First-principles data

PET-OMat-S (machine-learned potential) predicts that Ta₂W₃ in C2/m, #12 has a wavenumber of the lowest-lying optical phonon at the Brillouin zone centre (negative if imaginary) of 116.2 1/cm. revPBE predicts that fluorite-type PtSn₂ in Fm-3m, #225 has an E_form of -0.4 eV atom⁻¹. GGA-PBEsol gives CoGe₂ in Cmce, #64 (+0.5% uniaxial strain parallel to [010]) a density of electronic states g(E) within roughly 0.4 eV on either side of the Fermi level of 0.409 states/eV per atom, a total energy per atom referenced to zero strain of 0.197 meV/atom and a σ (uniaxial, tension positive) of 1.026 GPa. MACE-MPA-0 (machine-learned potential) predicts that SrPbRu2O6 in I-42m has a V/N of 13 Å^3/atom. r2SCAN+D3(BJ) predicts that GeSi₄C in Imm2, #44 (remark: doubtful: it includes the strain energy of another functional's geometry) has an E_form of 0.2 eV atom⁻¹. WC gives LuCoMnO4 in R3m a calculated band gap of 0.0 eV. GGA-PBE predicts that MnFePd₃Ni₃ in P-4m2, #115 (+1% uniaxial strain parallel to [110]) has a magnetization M of 1.2 μB/atom. GGA-PBEsol gives GeSiO₄ in P-42₁m, #113 (ε_biax = +1% in the (001) plane) an orientationally averaged effective hole mass (harmonic average) of 1.302 m0, a total energy per atom referenced to zero strain of 1.993 meV/atom and a mean in-plane stress (negative in compression) of 4.095 GPa. PET-OMat-S+D3(BJ) (machine-learned potential) predicts that Mo₄SSe₇ in P3m1, #156 (ε_biax = -0.5% in the (0001) plane) has a V/N of 19 Å^3/atom. LDA predicts that As in Pm-3m has a V/N of 19 Å^3/atom. In the lab, As (R-3m) shows a volume of 21.33 Å³/atom (78 K, diffraction). GGA-PBEsol predicts that GeSi₇ in Amm2, #38 has a calculated min. direct gap of 0.526 eV. LDA gives B₆N₅As in R32, #155 an effective mass of electrons of 0.67 m0.